Calculated properties

Compound; Symmetry; observed; Functional; Remark; Maximum zone-center phonon frequency (no LO-TO splitting) [cm^-1]
HfS2; Fd-3m; HfS2 (1T, P-3m1): highest zone-centre phonon = 337.4 cm⁻¹ (single crystal, 300 K, Raman scattering); GGA-PBEsol; without LO-TO splitting; 328
AlMg4Sn; P4/mmm; -; rVV10; without LO-TO splitting; 263